Computed values

Task: estimate the phonons alone in r²SCAN, at 300 K result for ZnCuPd₂ (P4/mmm).
Answer: mean free path of electrons at 300 K 52.3 nm

Q: What does HSE06 give for AgLaSiS₄ (Ama2)?
A: The theoretical band gap is 2.64 eV.
In the lab, it shows a band gap of 2.62 eV (powder, diffuse reflectance).

Task: estimate the r2SCAN result for Ga₄Zn₆Cu₅Li₅ (I-4).
Answer: volume 12.9 Å³ per atom

Task: estimate the HSE06 result for Al₂SrH₂ (P-3m1).
Answer: theoretical band gap 0.00 eV